DFT results

formula, space group, system, experiment, method, remark, result
LaH3, Fm-3m, -1% uniaxial strain along [110], -, DFT-PBE, doubtful, wavenumber of the lowest-lying optical phonon at the Brillouin zone centre (negative if imaginary) 239.2 cm^-1
trigonal ordered In₀.₂₅Ga₀.₇₅Sb, P3m1, -, -, PET-OMat-S (machine-learned potential), -, "stiffness matrix element C44 19.98 GPa; ν_VRH 0.262; Vickers hardness predicted by an empirical model 3.462 GPa; speed of sound (longitudinal, polycrystalline) 3.661 km/s; vt (polycrystal) 2.078 km/s; Debye temperature (elastic) 217.3 K"
AgBiCl4, -, sheet, -, DFT-PBE, -, theoretical minimum direct energy gap 1.724 eV
ordered GaSe₀.₅S₀.₅, -, two-dimensional crystal, -, HSE06@PBE, -, theoretical minimum direct energy gap 3.313 eV
rhombohedral ScCu₃Se₃, R3̄, +3% equibiaxial strain in (0001), -, DFT-PBEsol, -, CBM effective mass 1.04 m₀
cubic WS₃, Pm3̄m, -, -, DFT-PBEsol, -, theoretical density 4.656 g cm⁻³; mean NN distance 2.320 Å; lattice parameter a 4.640 Å; shortest W nearest-neighbor distance 2.320 Å
monoclinic ordered Hf₀.₅Zr₀.₅N, C2/m, -, -, WC, doubtful: it includes the strain energy of another functional's geometry, formation energy from the elements -1.87 eV atom⁻¹
trigonal GaAl₂N₃, P3̄m1, "(0001) biaxial strain, ε∥ = +2.4%, ε⊥ = 0", "GaAl2N3 (alloy, P63mc): band gap = 4.87 eV (film, optical transmittance and reflectance)", DFT-PBEsol, -, theoretical minimum direct energy gap 2.274 eV
hexagonal BaAlPO₃F₂, P6̄2c, -, -, DFT-PBEsol, -, theoretical density 4.112 g cm⁻³; mean NN distance 1.921 Å; lattice parameter a 5.306 Å; cell length c 9.316 Å; average P-site bond length (3 nearest neighbors) 1.746 Å
monoclinic SnMgSiGeN₄, Cm, +1% equibiaxial strain in (001), -, DFT-PBEsol, -, atomic volume 12.8 Å³/atom
monoclinic CoNiO₂, P2/m, +1.6% equibiaxial strain in (100), -, DFT-PBE, -, longest Co bond length in the first coordination shell 2.161 Å; relative change in the (100) interplanar spacing -1.584 %
orthorhombic MnFePdNi₅, Amm2, -3% equibiaxial strain in (001), -, DFT-PBE, -, lattice parameter a 3.504 Å; cell length b 7.024 Å; cell length c 7.517 Å; theoretical density 9.168 g cm⁻³; mean NN distance 2.464 Å; shortest Ni nearest-neighbour distance 2.433 Å